SrCu₄As₂ in #166 by DFT-r2SCAN => cell parameter a 4.158 angstrom, c-axis lattice parameter 23.61 angstrom; vs experiment: a = 4.203, c = 23.452 Å (diffraction)
WMoS₃Se in #156 by PBE+D3(BJ) => cell parameter a 3.182 angstrom, c-axis lattice parameter 24.50 angstrom
WSSe in #187, P on the Se site, substituted fraction x = 1/8 by PBE+D3(BJ) => cell parameter a 3.216 angstrom, c-axis lattice parameter 12.30 angstrom, mean distance between the dopant and its 3 nearest neighbours 2.397 angstrom, volume change per atom -1.192 %
TiSn₃S₄Te₄ in #160 by DFT-PBEsol => cell parameter a 7.801 angstrom, ρ_calc 5.301 g/cm3, average nearest-neighbour interatomic distance 2.611 angstrom, mean interatomic distance between tellurium and its 4 nearest neighbouring atoms 3.020 angstrom
YLuTa₂O₈ in #3, Ti on the Ta site (site 2 of 2), substituted fraction x = 1/4 by DFT-r2SCAN => cell parameter a 5.070 angstrom, lattice constant b 5.404 angstrom, c-axis lattice parameter 5.280 angstrom, mean distance between the dopant and its 6 nearest neighbours 2.029 angstrom, volume change per atom -1.180 %
CaRhO3 in Cmcm by DFT-r2SCAN => cell parameter a 3.114 angstrom, lattice constant b 9.815 angstrom, c-axis lattice parameter 7.296 angstrom; vs experiment: a = 3.101, b = 9.855, c = 7.264 Å (powder X-ray diffraction, on the paper's own axes)
gamma-TiAl in #123 by DFT-PBEsol => cell parameter a 2.793 angstrom, c-axis lattice parameter 4.041 angstrom, ρ_calc 3.942 g/cm3, average nearest-neighbour interatomic distance 2.793 angstrom, shortest interatomic distance 2.793 angstrom; vs experiment: TiAl (tetragonal P4/mmm): a = 2.826, c = 4.074 Å (phase in multiphase Dy-doped Ti-Al alloy, XRD Rietveld refinement); TiAl (γ, tetragonal, P4/mmm): density = 3.84 g/cm³
vacancy-ordered double perovskite Rb₂SnCl₆ in #225, Ga on the Sn site, substituted fraction x = 1/4 by DFT-r2SCAN => cell parameter a 10.13 angstrom, mean distance between the dopant and its 6 nearest neighbours 2.362 angstrom, volume change per atom -1.519 %